Calculated properties

compound; space group; case; experimental value; method; remark; result
Nb2Mo2S3Se5; #8; nanosheet, number of layers: 2; -; HSE06+D3(BJ); doubtful; E_vac − E_CBM 5.8 eV
La2PdO2; #139; -; -; PBEsol; without LO-TO splitting; highest phonon wavenumber at q = 0 (without LO–TO splitting) 453 1/cm
γ-GaSe; #160; -; band gap 2.1 eV (Photoluminescence); DD-RSH-CAM; -; "calculated maximum bandgap in the neighbourhood of the Fermi energy 2.110 eV; calculated electronic gap between occupied and empty levels 2.110 eV"
BaPbFeNbO6; #216; -; -; r2SCAN; -; formation enthalpy -2.4 eV per atom
RhNi4Cu4(001); #139; thickness t = 7.0 Å; -; HSE06; doubtful; degree of spin polarisation around E_F 13.77 %
B-Ta2O5; #15; Cd incorporated on the Ta sublattice, on 1 of 8 sublattice sites; Ta2O5 (phase not stated): band gap 4.0 eV (n-type); PBEsol; doubtful; calculated maximum bandgap in the neighbourhood of the Fermi energy 2.717 eV
Sr2ZnAsBi; #11; neutral Ar at an interstitial site, calculated in a cell of 30 atoms; -; revPBE0; -; "calculated maximum bandgap in the neighbourhood of the Fermi energy 1.395 eV; calculated electronic gap between occupied and empty levels 1.395 eV"
TaNb2Mn3; #123; -; -; PET-OMat-S (machine-learned potential); -; bulk elastic modulus 216 GPa
Mo3Ni; #223; Pd incorporated on the Ni sublattice, on 1 of 8 sublattice sites; -; optPBE-vdW; -; D(E) averaged from about 0.4 eV below to about 0.4 eV above E_F 1.073 states/eV per atom
BaCaZnSe3; Cmcm; neutral Se vacancy (6-fold site), 36-atom cell; -; HSE06; -; "calculated maximum bandgap in the neighbourhood of the Fermi energy 2.318 eV; calculated electronic gap between occupied and empty levels 2.318 eV"
Co2FeSi; #225; Re incorporated on the Si sublattice, on 1 of 8 sublattice sites; -; PBEsol; -; "D(E) averaged from about 0.4 eV below to about 0.4 eV above E_F 0.876 states/eV per atom; degree of spin polarisation around E_F -48.78 %; total spin magnetic moment of the cell 37.68 Bohr magnetons; highest spin magnetic moment among all atomic sites 2.748 Bohr magnetons"
SrAlVO5; C2/c; neutral O vacancy (3-fold site), 32-atom cell; -; r2SCAN; -; "total spin magnetic moment of the cell 2 Bohr magnetons; highest spin magnetic moment among all atomic sites 0.766 Bohr magnetons"
RbSr2O6I; #148; -; -; HSE06; -; "cell length a 6.298 angstrom; lattice constant c 14.54 angstrom"
IrRh; #123; neutral B at an interstitial site, 32-site supercell, μ_Ir at the Ir-rich limit; -; PBEsol; -; defect formation energy 0.3 eV
SnGe11; #1; Sb incorporated on the Ge sublattice (site 9 of 11), on 1 of 33 sublattice sites; -; optB86b-vdW; doubtful: it includes the strain energy of another functional's geometry; energy of substitution 0.6 eV
polar orthorhombic HfO2; #29; Ca incorporated on the Hf sublattice, on 1 of 8 sublattice sites; -; optB88-vdW; doubtful: it includes the strain energy of another functional's geometry; energy of substitution 6.4 eV
CaMn2Bi2(010); #11; thickness t = 6.1 Å; -; HSE06; not the ground state; calculated energy band gap 0.0 eV
WPd4Au; Pmmm; -; -; SevenNet-0 (machine-learned potential); -; atomic volume 16 Å^3/atom
Si8C2Sn5Ge; I-42m; -; -; PBEsol; -; D(E) averaged from about 0.4 eV below to about 0.4 eV above E_F 0.269 states/eV per atom
SrSbS2I; P21/m; (010) surface, 13.1 Å film; -; PBEsol; -; E_vac − E_CBM 3.2 eV
Ir4P3N5; P1; -; -; r2SCAN; -; atomic volume 11 Å^3/atom
La2Ni2Zn(100); #71; thickness t = 8.6 Å; -; r2SCAN; -; "nearest-neighbor distance averaged over all atoms 2.588 angstrom; geometric slab thickness excluding atomic radii 6.948 angstrom; shortest nearest-neighbor distance 2.387 angstrom"
w-InN; -; Na incorporated on the In sublattice, on 1 of 24 sublattice sites; -; PBEsol; doubtful: the moment doesn't fit the electron count, so bands are partly filled on this k-mesh; "total spin magnetic moment of the cell 1.51 Bohr magnetons; highest spin magnetic moment among all atomic sites 0.244 Bohr magnetons"
CuAgCd4Ga2Se8; #6; -; -; PBEsol; -; formation enthalpy -0.5 eV per atom